Simulation summary

r2SCAN meta-GGA run on FeCo4 [R-3m], keeping the IrCo4 lattice finished: lowest optical phonon at the zone centre (negative if imaginary) = 46.53 cm⁻¹
WC run on CoPtSi4 [P4/mmm], at a pressure of 9 GPa finished: calculated band gap = 0.0 eV
PBEsol on HSE06 bands with spin–orbit coupling run on LiCaN [P42/mmc] finished: electron mobility at 300 K (mean over directions) = 243.6 cm²/(V s), electron mobility at 300 K (in the basal plane) = 223.3 cm²/(V s), electron mobility at 300 K (along c) = 284.1 cm²/(V s)
LMBJ run on Li2ZnIn2Se4S [Cm] finished: calculated smallest direct gap = 2.601 eV
HSE06 hybrid DFT run on LaHgSi [I41md] finished: calculated band gap = 0.0 eV
GFN1-xTB (tight binding) run on SnC6Si [P3m1] (remark: without LO-TO splitting) finished: highest zone-center phonon = 1174 cm⁻¹
PET-MAD-S 1.6 (machine-learned potential) run on Al2Se5 [I4/m] finished: lowest optical phonon at the zone centre (negative if imaginary) = 101.0 cm⁻¹
rVV10 run on WMo3Se4Te4 [P3m1] finished: volume = 24 Å³ per atom
DFT (PBEsol) run on ScAgS2 [C2] finished: bulk modulus = 70 GPa
HSE06 hybrid DFT run on TiPt6Si4 [P-6m2] (remark: without LO-TO splitting) finished: highest zone-center phonon = 480 cm⁻¹
DFT (PBEsol) run on Ag7In [Fm-3m] (remark: without LO-TO splitting) finished: highest zone-center phonon = 174 cm⁻¹
DFT (PBEsol) run on scandium orthoniobate (ScNbO4) [Pnc2] finished: calculated band gap = 3.3 eV; vs measured: ScNbO4 (monoclinic wolframite-type, P2/c): band gap = 4.8 eV (powder, UV-vis diffuse reflectance)
WC run on PtNi5 [P4/mmm], keeping the CoNi5 lattice finished: magnetic moment = 0.5 μB per atom
G0W0+BSE run on monoclinic H2CdO2, ε_biax = +3% in the (001) plane finished: refractive index at 589 nm with excitons = 1.901; vs measured: unstrained H2CdO2 (P-3m1): refractive index = 1.7 (at 589 nm, least principal value)
DFT (PBEsol) run on CoGaGe [F-43m] finished: volume = 14 Å³ per atom
N12 run on NbRuNiCu [P-1] finished: density of states within about 0.4 eV of the Fermi level = 0.424 states/eV per atom